DFT results

Q: What does LAK give for Ca4Pt in Pm-3m?
A: The volume is 37 Å³ per atom.

Q: What does HSE06 hybrid DFT give for rhombohedral BaPt2Ni in R-3m (on the lattice of BaIr2Ni)?
A: The theoretical band gap is 0.0 eV.

Task: estimate the DFT (PBEsol) result for monoclinic AgMnO2 in C2/m (+2% biaxial strain in the (100) plane) (remark: not the ground state).
Answer: volume 12 Å³ per atom

Task: estimate the r2SCAN meta-GGA result for tetragonal ordered Cd2Sn0.5Si0.5O4 in I-4.
Answer: electron effective mass 0.26 electron masses

Task: estimate the r2SCAN-L result for tetragonal Ca2PdN2 in I4/mmm.
Answer: volume 16 Å³ per atom

Q: What does vdW-DF-cx give for triclinic CaAuF5 in P-1 (+1% biaxial strain in the (001) plane)?
A: The theoretical band gap is 2.4 eV.

Task: estimate the DFT (PBEsol) result for YScCu2 in P4/mmm.
Answer: volume 18 Å³ per atom

Q: What does DFT (PBEsol) give for rhombohedral ordered MgAl0.5In1.5O4 in R-3m?
A: The elastic constant C13 is 92.18 GPa, the elastic constant C33 is 264.8 GPa, the elastic constant C44 is 62.62 GPa, the Poisson's ratio (Hill average) is 0.306, the longitudinal speed of sound in a polycrystal is 6.613 km/s and the transverse speed of sound in a polycrystal is 3.499 km/s.

Task: estimate the PBE0-1/3 result for LiCuIn2Se4 in I-42m.
Answer: bulk modulus 47 GPa

Q: What does DFT (PBEsol) give for Mg5ZnO6 in P31m?
A: The volume is 12 Å³ per atom.

Q: What does LAK give for triclinic MgGaAlS3Te in P1?
A: The formation energy is -1.1 eV per atom.

Task: estimate the WC result for monoclinic CsRbTlInO4 in P2/m (remark: doubtful).
Answer: hole mass (harmonic mean over directions) 1.235 m_e

Q: What does DFT (PBEsol) give for tetragonal HfTiN2S in I4mm?
A: The lowest optical phonon at the zone centre (negative if imaginary) is 59.49 cm⁻¹.

Task: estimate the B3LYP result for HfSn3SSe7 in P3m1 (-2.4% biaxial strain in the (0001) plane).
Answer: theoretical smallest direct gap 1.993 eV

Task: estimate the DFT-LDA result for orthorhombic Li5AgCu4 in Cmmm (-2.25% uniaxial strain along [100], other dimensions held).
Answer: density of states within about 0.2 eV of the Fermi level 0.292 states/eV per atom

Q: What does DFT (PBEsol) give for rhombohedral ordered AlAs0.8Sb0.2 in R3m (on the lattice of Ga5As4Sb)?
A: The lowest optical phonon at the zone centre (negative if imaginary) is 42.02 cm⁻¹.

Task: estimate the r2SCAN meta-GGA result for TeSe2 in P41212.
Answer: lowest optical phonon at the zone centre (negative if imaginary) 27.47 cm⁻¹

Q: What does DFT (PBEsol) give for hexagonal Zn2NI in P6_3/mmc (at 0.5 GPa)?
A: The volume is 16 Å³ per atom.

Task: estimate the r2SCAN meta-GGA result for orthorhombic Ba2SnOS3 in Immm.
Answer: electron effective mass 0.34 electron masses

Q: What does PBE0+SOC give for SrCaNI in P-3m1?
A: The theoretical smallest direct gap is 3.728 eV.

Q: What does DFT (PBEsol) give for Mg3V2O8 in Cmce (+3.6% uniaxial strain along [001], other dimensions held)?
A: The lowest optical phonon at the zone centre (negative if imaginary) is 133.3 cm⁻¹, the mean electronic relative permittivity is 3.766 and the long-wavelength refractive index (mean over directions) is 1.941.

Measurements on TaCo3 (Pm-3m) find a volume of 12.36 Å³/atom (diffraction).
Task: estimate the PET-OMat-S (machine-learned potential) result for orthorhombic TaCo3 in Fmmm.
Answer: volume 12 Å³ per atom

Task: estimate the r2SCAN meta-GGA result for monoclinic PbP2O6 in C2/m.
Answer: hole mass (harmonic mean over directions) 1.959 m_e

Q: What does DFT (PBEsol) give for tetragonal LiMgTlF4 in I4mm?
A: The formation energy is -2.7 eV per atom.